Q: What does DFT-r2SCAN give for a ThCr2Si2-type YIr2Si2(100) slab (slab thickness = 8.0 Å)?
A: The theoretical energy gap is 0.0 eV.
In experiments on bulk YIr2Si2 (P4/nmm), the band gap is 0 eV (a metal, no gap).

Task: estimate the DFT (LDA) result for an ordered Ga0.5Al0.5N(11-20) slab in No. 156 (slab thickness = 6.3 Å) (remark: doubtful: it includes the strain energy of another functional's geometry).
Answer: surface energy γ 2.2 J/m^2

Task: estimate the rev-vdW-DF2 result for a bismuth substitutional on sulfur (next to 3 Mo) in molybdenum zirconium sulfide MoZrS4 in No. 187 (1 of 16 replaced).
Answer: average DOS within approximately ±0.4 eV of the Fermi level 0.365 states/eV per atom

Task: estimate the DFT-PBE result for Tl4V2O7 in P-3m1.
Answer: volume per atom 19 Å3/atom
In the lab, it shows a volume of 18.17 Å³/atom (293 K, diffraction).

Task: estimate the DFT-PBEsol result for WMoN2 in P3m1.
Answer: average DOS within approximately ±0.2 eV of the Fermi level 0.671 states/eV per atom and mean Fermi velocity ⟨v_F⟩ 3.563 10⁵ m/s

Q: What does DFT-PBEsol give for the (0001) surface of Ni3S2 in R32 (11.7 Å film)?
A: The work function φ is 5.3 eV.

Q: What does DFT (LDA) give for a 2D sheet of yellow thallium(I) iodide (2 layers thick)?
A: The E_vac − E_CBM is 3.2 eV.
Experimentally, TlI (Cmcm) has an electron affinity of 3 eV.

Q: What does DFT-PBE give for a (100)-oriented surface of Mg-Pd-Zn compound Mg4PdZn in No. 12 (slab thickness = 20.2 Å)?
A: The average DOS within approximately ±0.2 eV of the Fermi level is 0.354 states/eV per atom.

Q: What does DFT-PBEsol give for an indium(III) antimonide(110) slab (slab thickness = 4.7 Å)?
A: The valence band maximum below the vacuum level is 4.7 eV.
Experimentally, it has an ionisation energy of 4.77 eV (single crystal, (110) face, photoelectric threshold).

Task: estimate the non-SCC DFTB+LJ (tight binding) result for a sheet of BN in Fmm2 (5 layers) (remark: doubtful: it includes the strain energy of another functional's geometry).
Answer: cleavage energy E_cl 0.6 J/m^2

Q: What does DFT-PBEsol give for a Ga4AlPAs4(100) slab in No. 44 (slab thickness = 4.0 Å) (remark: doubtful: the k-points may have missed a band edge, or a crossing of bands)?
A: The E_vac − E_CBM is 3.7 eV.

Task: estimate the PET-OMat-S (machine-learned potential) result for an yttrium substitutional on zinc (site 5 of 6) in ordered Cd0.25Zn0.75O in No. 8 (1 of 12 replaced).
Answer: energy of substitution -4.2 eV

Task: estimate the DFT (LDA) result for an ordered Mg0.75Zn0.25S(110) slab in No. 123 (slab thickness = 12.7 Å).
Answer: surface energy γ 0.5 J/m^2

Task: estimate the r2SCAN+D3(BJ) result for Ga4TeSe2S in No. 156.
Answer: a 3.794 Å and c-axis lattice parameter 16.12 Å

Q: What does DFT-r2SCAN give for an ordered Ga0.75Al0.25N(010) slab in No. 8 (slab thickness = 4.7 Å)?
A: The valence band maximum below the vacuum level is 5.8 eV.

Task: estimate the DFT-PBE result for Sn substituting for In in ZnInAlS4 in R3m (1 in 4) (remark: doubtful: the moment doesn't fit the electron count, so bands are partly filled on this k-mesh).
Answer: total magnetic moment per cell 0.522 μ_B and highest spin moment of any atom 0.121 μ_B

Task: estimate the DFT-PBE result for a (11-20)-oriented surface of indium aluminum oxide InAlO3 in No. 161 (slab thickness = 10.3 Å).
Answer: theoretical smallest direct gap 1.883 eV

Task: estimate the PBE+D3(BJ) result for a 2D sheet of HfPt2SSe5 in No. 8 (2 layers thick) (remark: doubtful: the cells may differ in a second way, such as a distortion that only some of them made, so their differences needn't come from the stated change).
Answer: valence band maximum below the vacuum level 5.3 eV

Q: What does DFT-PBE give for the Fe-Pd compound Fe7Pd in No. 229?
A: The volume per atom is 12 Å3/atom.

Q: What does PBE0@PBE give for Ga3As2Sb in No. 44?
A: The theoretical smallest direct gap is 1.334 eV.

Task: estimate the DFT-PBEsol result for the magnesium cadmium sulfide MgCd2S3 in No. 44.
Answer: volume per atom 24 Å3/atom

Task: estimate the DFT-r2SCAN result for a nitrogen substitutional on carbon (site 4 of 5) in silicon carbide in No. 156 (1 of 20 replaced).
Answer: a 3.073 Å, c-axis lattice parameter 12.56 Å, mean dopant–neighbour distance over the 4 closest atoms 1.918 Å and relative change in volume per atom -0.526 %

Task: estimate the AM05 result for a (10-10)-oriented surface of niobium titanium nitride NbTiN2 in No. 164 (slab thickness = 10.1 Å).
Answer: work function φ 3.6 eV

Q: What does HSE06@PBE give for CsLiTeO4 in No. 82?
A: The theoretical largest eigenvalue gap in the neighborhood of the Fermi level is 4.656 eV and the theoretical energy separation between the highest filled and lowest empty states is 4.656 eV.